Computed values

chalcopyrite magnesium silicon arsenide (1 1 0) surface, 10.5 Å film by HSEsol => computed minimum vertical band gap 1.544 eV [lab value: bulk MgSiAs2 (I-42d): optical gap = 1.83 eV (at an unstated temperature)]